CoFeVO5 (C2/c, No. 15) by r2SCAN meta-GGA -> largest altermagnetic splitting 0.53 eV, mean altermagnetic splitting 0.098 eV, lead of the best altermagnetic order over the best other 97.3 meV per magnetic atom
LiNi2RhO6 (Cm, No. 8) by r2SCAN meta-GGA -> volume 9 Å³ per atom
Rb2TaBr4F2 (C2/m, No. 12) by HSE06 hybrid DFT -> calculated least direct gap 2.57 eV
LiScBr4 (P2, No. 3) by DD-r2SCANH with spin-orbit coupling -> excess of the least direct gap over the band gap by DD-r2SCANH 0.14 eV
ordered LiSn0.5Si0.5S2 (Cm, No. 8) by r2SCAN+rVV10 -> energy of formation -1.0 eV per atom
Al4O3(BO3)2 (P-3c1, No. 165) by r2SCAN meta-GGA -> net moment 0.0 μB per atom
Chevrel-phase BaMo6S8 by DFT (PBE) -> energy of formation -0.9 eV per atom
KNaCoO3 (Cc, No. 9) by r2SCAN+rVV10 -> density 2.97 g/cm³, energy above competing phases 50 meV/atom, cohesive energy 4.07 eV/atom
SrEuOs4P4 (P4/mmm) by r2SCAN meta-GGA -> net moment 0.7 μB per atom
Cs2BaPuO6 (Fm-3m) by r2SCAN meta-GGA -> density 6.26 g/cm³, energy above competing phases 53 meV/atom, cohesive energy 4.68 eV/atom
NaTlSe2 (R-3m, No. 166) by HSE06 hybrid DFT -> calculated least direct gap 0.91 eV
Tl2PoSe4 (C2/m, No. 12) by r2SCAN+rVV10 -> shear modulus 11 GPa, Young's modulus 29 GPa
scheelite-type barium molybdate by HSE06 hybrid DFT -> volume 17 Å³ per atom [observed: volume = 16.67 Å³/atom (298 K, diffraction)]
CuMnWCl6 (P3, No. 143) by r2SCAN+U -> energy above competing phases 26 meV/atom
Ca2Be3SiAs2 (P6_3/mmc, No. 194) by r2SCAN meta-GGA -> volume 18 Å³ per atom
U2WC3 (R-3m, No. 166) by r2SCAN meta-GGA -> largest atomic moment 1.26 μB, magnetisation 0.00 T, size of the spin polarisation at Fermi level 0.0 %, lead of parallel spins over the best other order -16.3 meV per magnetic atom
Na4TiFe2As4 (I-42m, No. 121) by r2SCAN+rVV10 -> largest atomic moment 3.08 μB, magnetisation 0.00 T, lead of parallel spins over the best other order -132 meV per magnetic atom
CsSi2O3N (P6_322, No. 182) by r2SCAN+rVV10 -> net moment 0.0 μB per atom
MgSn2WO6 (R3m, No. 160) by r2SCAN+rVV10 -> net moment 0.0 μB per atom
AcZn2Ge2 (I4/mmm, No. 139) by r2SCAN+rVV10 -> energy of formation -0.5 eV per atom
ordered Pd3Cd0.5Zn0.5 (P4/mmm, No. 123) by r2SCAN meta-GGA -> density 11.14 g/cm³, energy above competing phases 14 meV/atom, cohesive energy 3.71 eV/atom, states at Fermi level 0.62 per eV per atom
Mg(OH)2·H2O (P1, No. 1) by r2SCAN+rVV10 -> density 2.01 g/cm³, cohesive energy 4.03 eV/atom
Cs2CeF6 (P-3m1, No. 164) by DFT (PBE) -> net moment 0.0 μB per atom
Cd3Mn2O5 (C2/m) by r2SCAN+U -> calculated least direct gap 0.35 eV